Simulation summary

As measured, PdTe2 (P-3m1) has a band gap of 0 eV (a metal, no gap). When PdTe2 (P-3m1) is calculated with AM05, the calculated band gap is 0.00 eV. Experiment gives O7 V4 (P-1) a band gap of 0.15 eV. We ran DFT-HSE06 on O7 V4 (P1̄) and found that its calculated band gap is 2.13 eV.